crystal; space group; case; functional; remark; computed widest gap near the Fermi level [eV]; computed gap between filled and empty levels [eV]; measured
NaLiTaNbO6; C2; -; DFT (PBEsol); -; 3.772; 3.772; -
Pb2ZrTiO6 (PZT 50/50); Pm; neutral Ti self-interstitial (Ti_i), 30-atom cell; DFT (PBEsol); doubtful: the moment doesn't fit the electron count, so bands are partly filled on this k-mesh; 0.545; 0.000; -
Pb2SnSe3; P-3m1; substitutional I impurity at the Se site (ISe) (next to 6 Pb), 1 in 12; LAK; -; 0.403; 0.000; Pb2SnSe3 (alloy, Fm-3m): band gap = 0.1 eV (film, doped, 2 K, infrared Landau-level magneto-spectroscopy)
MoSeTe; P-6m2; -; B3LYP; -; 0.930; 0.930; -
Sn4Ge2SeTe5; P3m1; neutral Sn monovacancy (VSn) (site 4 of 4), 36-atom cell; PBE0; -; 0.579; 0.343; -
BAl3P2As2; P3m1; neutral O interstitial (O_i), 32-atom cell; HSE06@PBE; -; 1.325; 1.325; -
Cd2Zn2S3Se; P3m1; neutral Cd vacancy (site 2 of 2), 32-atom cell; DFT-LDA; doubtful: the moment doesn't fit the electron count, so bands are partly filled on this k-mesh; 1.325; 0.000; -
Cd3SeTe2; P3m1; -; DFT (PBEsol); -; 0.263; 0.263; -
Ba2SnTiO6; Fm-3m; Hf substituting for Sn, 1 in 4; DFT-LDA; -; 2.692; 2.692; -
HfZr2S6; P-3m1; neutral Hf monovacancy (VHf), 36-atom cell; DFT (PBE); -; 0.219; 0.219; -
In4Ga3AlN8; Cm; -; HSE06 hybrid DFT; -; 1.701; 1.701; -
ZrO2 (zirconium dioxide); P42/nmc; neutral O self-interstitial (O_i), 24-atom cell; mBJ; -; 4.637; 4.637; undoped ZrO2 (tetragonal, P42/nmc): band gap = 5.8 eV
HfGeO4; I41/a; Sb substituting for Ge, 1 in 4; DFT (PBE); -; 1.982; 0.000; -
YSc2InN4; I-4m2; neutral In monovacancy (VIn), 32-atom cell; DFT (PBEsol); -; 0.619; 0.000; -
WMo3SeTe7; P3m1; -; HSE06@PBE; -; 0.903; 0.903; -
ordered AlAs0.5P0.5; P-4m2; neutral As-on-P antisite defect (AsP), 32-atom cell; vdW-DF-cx; -; 1.226; 1.226; -
ordered Ge1.5Si1.5N4; R3; substitutional Ga impurity at the Si site (GaSi), 1 in 6; DFT (PBEsol); -; 2.699; 0.000; -
antifluorite Li2S; Fm-3m; Cl substituting for S, 5% Cl; r2SCAN meta-GGA; -; 3.801; 0.000; -
InGa2Al3N6; Cm; neutral In-on-Ga antisite defect (InGa) (site 2 of 2), 36-atom cell; HSE06@PBE; -; 3.129; 3.129; -
TiSnSe4; P3m1; substitutional Cl impurity at the Se site (ClSe) (site 3 of 4), 1 in 16; optB88-vdW; -; 0.304; 0.000; -
sinoite (disilicon dinitride oxide); -; substitutional Se impurity at the N site (SeN), 1 in 12; DFT (PBEsol); -; 2.554; 0.794; -
LaSi2NbO8; I-4m2; substitutional Ga impurity at the Si site (GaSi) (site 1 of 2), 1 in 8; DFT (PBE); -; 2.243; 0.000; -
β′-molybdenum(VI) oxide; P21/c; substitutional W impurity at the Mo site (WMo) (site 2 of 2), 1 in 8; HSE06@PBE; -; 2.947; 2.947; undoped MoO3 (orthorhombic alpha-MoO3, Pnma): band gap = 3.2 eV
ordered MoSe1.5Te0.5; P3m1; substitutional Sb impurity at the Se site (SbSe) (site 2 of 3), under -1.5% of biaxial strain in the (0001) plane, 1 in 27; r2SCAN meta-GGA; -; 0.581; 0.000; MoSe1.5Te0.5 (alloy, P63/mmc): optical gap = 1.42 eV (1 layer, photoluminescence peak)
BN (boron nitride); P-6m2; -; B3LYP; -; 6.082; 6.082; optical gap = 6.04 eV (deep-UV cryogenic micro-photoluminescence of the exciton)
thortveitite-type indium germanate; -; substitutional Sb impurity at the Ge site (SbGe), 1 in 6; PBE+D3(BJ); -; 1.609; 0.000; undoped In2Ge2O7 (C2/m): band gap = 4.43 eV
ordered PbSe0.125Te0.875; C2/m; substitutional Sb impurity at the Pb site (SbPb) (site 2 of 4), 6.25% Sb; AM05; -; 0.453; 0.000; -
GaAl5P6; P1; -; PBE+D4; -; 1.625; 1.625; -
ZrTiN2O; Cc; neutral N monovacancy (VN) (site 2 of 2), 30-atom cell; DFT-LDA; -; 1.089; 0.000; -
HfZrTi2O8; I-4; neutral Zr self-interstitial (Zr_i), 24-atom cell; DFT (PBE); -; 2.145; 0.091; -
wurtzite aluminum nitride; -; neutral Al self-interstitial (Al_i), 36-atom cell; DFT (PBE); doubtful: the moment doesn't fit the electron count, so bands are partly filled on this k-mesh; 1.771; 0.000; undoped AlN (2H, P63mc): band gap = 6.2 eV (300 K)
ordered Hf0.75Zr0.25O2; Pmm2; -; DFT (PBE); -; 4.430; 4.430; -